BaSi6N8 (Imm2), start: r²SCAN, carriers: electrons; G₀W₀@r²SCAN, with spin-orbit coupling where it matters, averaged at 300 K, over all directions; average electron effective mass (G0W0) 1.28 mₑ
Cd4Mg12STe15 (No. 160), (11-23) surface plane; r2SCAN; surface energy 0.52 J/m^2
MgSc2 (No. 63); r²SCAN+rVV10; density 2.66 g/cm3; formation energy with respect to competing phases 7 meV/atom; atomisation energy per atom 3.44 eV atom⁻¹; DOS(E_F) 0.88 per eV per atom
CsHgTe (No. 12); HSE06; calculated min. direct gap 2.08 eV; calculated band gap with SOC 1.85 eV
Cu2Ga3Sr (No. 191); r2SCAN; magnetic moment 0.00 μ_B/atom
SrIr2Al5 (Immm); r2SCAN; average energy of a set of vacancies 1.97 eV
BaCuS3Y (No. 63); HSE06; magnetic moment 0.00 μ_B/atom
Ba3FeO7Sb (No. 63), element: Li; r²SCAN+U; mean binding energy of lithium atoms in the host's interstices 0.64 eV; V_avg for Li intercalation 0.64 V; ΔV/V_0 on Li insertion 16.2 %; energy of the Li-filled structure relative to competing phases 65 meV/atom
BNbO4 (No. 216); HSE06; mean atomic volume 18.1 Å^3/atom [measured: BNbO4 (I41/amd): volume 8.81 Å³/atom (diffraction)]
Ca2SiS4 (Pnma); r²SCAN+U, scaled to measurement (remark: relaxed in a higher quartet, so perhaps too high); r2SCAN+U-derived photon energy of Mn(II) emission 1.69 eV
A15 GeMo3 (No. 223), (3 1 0) surface plane; r2SCAN; work function 4.35 eV
PdCu (I41/amd); r2SCAN; magnetic moment 0.00 μ_B/atom